DFT results

crystal & symmetry & system & functional & remark & result & lab value \\
\hline
cubic platinum & Fm-3m & - & LDA & doubtful & electronic density of states near the Fermi level (within about 0.4 eV) 1.467 states/eV per atom & - \\
rock-salt scandium monosulfide & Fm-3m & at 2.5 GPa & PET-OMAD-S (machine-learned potential) & - & volume 16.6 Å³/atom & ScS (Fm-3m) at ambient pressure: volume = 17.23 Å³/atom (diffraction) \\
hexagonal lanthanum oxysulfide & P-3m1 & - & GW (G0W0@PBE) & - & theoretical min. direct gap 4.981 eV & - \\
trigonal Al3 N2 P1 & P3m1 & - & PET-OMAD-S (machine-learned potential) & without LO-TO splitting & highest optical phonon frequency at Γ 713 cm^-1 & - \\
zinc-blende cadmium telluride & - & +0.5% biaxial strain in the (001) plane & PW91 & - & reciprocal of the direction-averaged inverse hole effective mass 0.144 m_0 & unstrained CdTe (F-43m): hole mass = 0.72 mₑ (of the heavy hole) \\
hexagonal Ag1 Pt2 Ti1 & P-6m2 & - & PET-OMat-S (machine-learned potential) & - & minimum optical phonon frequency ω_min at the Γ point (imaginary modes negative) 49.34 cm^-1 & - \\
trigonal Cd1 Pb2 Te3 & P-3m1 & - & WC & doubtful: the gap is so narrow that the bands may be crossed or inverted & theoretical band-gap energy 0.09 eV & - \\
fluorite-type CoSi2 & Fm-3m & -0.75% uniaxial strain along [001] & PET-MAD-S 1.6 (machine-learned potential) & without LO-TO splitting & highest optical phonon frequency at Γ 319 cm^-1 & - \\
monoclinic ordered Sc0.5Al0.5N & C2/m & - & PBEsol & - & bulk modulus 184 GPa & - \\
B2AsSb & P-4m2 & +2.4% biaxial strain in the (001) plane & PBE+D4 & - & strain energy 13.27 meV per atom; mean in-plane stress σ_∥ (positive = tensile) 5.484 GPa & - \\
cubic Cd1 Li1 & Fd-3m & on the lattice of LiAl & PBEsol & - & EPC constant λ 0.331; mean free path of electrons at 300 K 16.16 nm & - \\
rhombohedral Br1 Na1 O3 & R3m & - & LAK & - & CBM effective mass 0.62 m_0 & - \\
zinc-blende AlAs & F-43m & -0.8% biaxial strain in the (110) plane & r2SCAN & - & volume 22.6 Å³/atom & unstrained AlAs (F-43m): volume = 22.67 Å³/atom (diffraction) \\
HT-LCO & - & +2.4% biaxial strain in the (0001) plane, other dimensions held & PBEsol & - & nearest-neighbor distance averaged over all atoms 1.979 Å; shortest center-to-vertex distance in the Co coordination polyhedron 1.930 Å; longest center-to-vertex distance in the Co coordination polyhedron 1.930 Å & - \\
tetragonal Al2 Ti1 & I4/mmm & - & PBE & - & electronic density of states near the Fermi level (within about 0.2 eV) 0.530 states/eV per atom; avg. Fermi velocity v_F 4.369 10⁵ m/s & - \\
trigonal Al1 B1 Ga1 P3 & P3m1 & - & PET-OMat-S (machine-learned potential) & - & volume 17.7 Å³/atom & - \\
Ta2RuCu & P4mm & - & PBEsol & - & minimum optical phonon frequency ω_min at the Γ point (imaginary modes negative) 136.0 cm^-1; phonon-limited basal-plane resistivity at 300 K 20.60 μΩ-cm; phonon resistivity ρ_ph parallel to c at T = 300 K 32.42 μΩ-cm; EPC constant λ 0.340; mean free path of electrons at 300 K 7.126 nm & - \\
Al3PAs2 & P3m1 & - & GFN1-xTB (tight binding) & - & elastic stiffness c44 26.39 GPa; isotropic Poisson ratio (VRH) 0.303; empirically estimated Vickers hardness 4.688 GPa; longitudinal acoustic velocity (polycrystalline average) 5.708 km s⁻¹; v_t (polycrystal) 3.037 km s⁻¹; Θ_D (elastic) 363.2 K & - \\
wurtzite cadmium sulphide & P6_3mc & - & vdW-DF-cx & - & CBM effective mass 0.12 m_0 & electron mass = 0.2 m_e (0 K) \\
AlB2-type scandium diboride & - & - & PET-MAD-S 1.6 (machine-learned potential) & - & volume 10.0 Å³/atom & volume = 10.08 Å³/atom (diffraction) \\
trigonal ordered Ge0.125Si0.875 & P3m1 & - & PET-OMAD-S (machine-learned potential) & - & G_VRH 48.39 GPa; Young's modulus E in the Hill approximation 121.5 GPa; elastic stiffness c11 150.9 GPa; elastic stiffness c12 54.49 GPa; elastic stiffness c13 37.90 GPa; elastic stiffness c33 184.4 GPa & - \\
trigonal Al2 In1 N3 & P3m1 & - & GW (G0W0@PBE) & - & theoretical band-gap energy 2.24 eV & - \\
hexagonal copper indium oxide & P6_3/mmc & on the lattice of CuGaO2 & PBEsol & - & nearest-neighbor distance averaged over all atoms 1.816 Å; ⟨d_NN⟩ (In site, 6-fold coordination) 2.046 Å & - \\
tetragonal Al5 Ru1 Ta2 & P4/mmm & - & PBEsol & - & bulk modulus 155 GPa & - \\